Computed values

TaW7 [P4/mmm] by DFT-r2SCAN → cell volume per atom 16.1 Å3/atom
tetragonal S4 Sc3 [I4/mmm, tetragonal] by DFT-r2SCAN → cell volume per atom 19.7 Å3/atom
cubic perovskite strontium germanate by DFT-r2SCAN → cell volume per atom 11.0 Å3/atom [expt.: SrGeO3 (C2/c): volume = 15.91 Å³/atom (293 K, diffraction)]
tetragonal Ag1 Cu3 [P4/nmm, tetragonal] by DFT-r2SCAN → cell volume per atom 12.9 Å3/atom